First-principles data

compound	symmetry	case	measured	functional	remark	result
VPBr	P63mc	-	-	LDA	doubtful	density of states within about 0.4 eV of the Fermi energy 0.713 states/eV per atom; electron spin polarization in an energy window around E_F -1.77 %
TiNbGe4	F222	-	-	PBE	-	K_0 126 GPa
HfZr₃N₄	P6̄m2	oxygen substitutional on nitrogen (next to 3 Hf and 3 Zr), 1 out of 16	-	PBE	doubtful	substitutional energy -1.69 eV
InGaSb₂	-	(112̄0) thin film, approx. thickness 9 Å, P instead of the outermost Sb	-	HSE06@PBE	-	calculated band gap 1.57 eV
NbW3S4Se4	P3m1	-	-	PBE+D3(BJ)	-	density of states within about 0.4 eV of the Fermi energy 0.200 states/eV per atom
(100) SnCd₂F₆ surface	I4/mmm	4.0 Å thin film	-	HSE06@PBE	-	electron affinity (EA) 3.85 eV
TaAs (tantalum arsenide)	-	(100) thin film, thickness ≈ 9 Å	-	RPBE	-	calculated band gap 0.00 eV
MgV₂O₆ (magnesium metavanadate)	C2/m	(010) slab, 5.2 Å thin film	-	PBE+U	-	calculated minimum direct band gap 2.784 eV
WAlBi	I4mm	neutral tungsten vacancy, 27-site supercell, all Δμ = 0 relative to the elemental phases	-	AM05	doubtful: it includes the strain energy of another functional's geometry	E_form -0.24 eV
infinite-layer CaCuO₂	-	neutral calcium vacancy, supercell of 32 atoms	-	PBEsol	-	density of states within about 0.4 eV of the Fermi energy 0.329 states/eV per atom
3R-molybdenum disulfide	-	atomically thin sheet, 2 monolayers	-	r²SCAN+D3(BJ)	-	calculated band gap 1.26 eV
CdIn2Se4	I-42m	(101) surface, 15.5 Å film	-	PBE+D3	-	ionization energy 5.68 eV
alpha-GeSe	Pnma	sheet, 2 layers	GeSe (orthorhombic layered, Pnma): ionisation energy = 5.48 eV (XPS)	PBE0@PBE	-	ionization energy 5.14 eV
(101̄0) TiCoSi surface	P6̄2m	20.9 Å thin film	-	PBE	-	mean NN distance 2.410 Å; film thickness measured between the outermost atomic centers 19.76 Å; minimum interatomic distance 2.298 Å
MnP-type NiSi	Pnma	(001) surface, 8.2 Å film	-	MACE-MPA-0 (machine-learned potential)	-	surface formation energy 1.88 J/m^2
Zn₅S₃SeTe	Imm2	neutral selenium-on-sulfur antisite (site 2 of 3), supercell of 30 atoms	-	HSE06@PBE	-	calculated width of the largest electronic gap close to E_F 1.998 eV; calculated HOMO-LUMO energy gap ΔE_HL 1.998 eV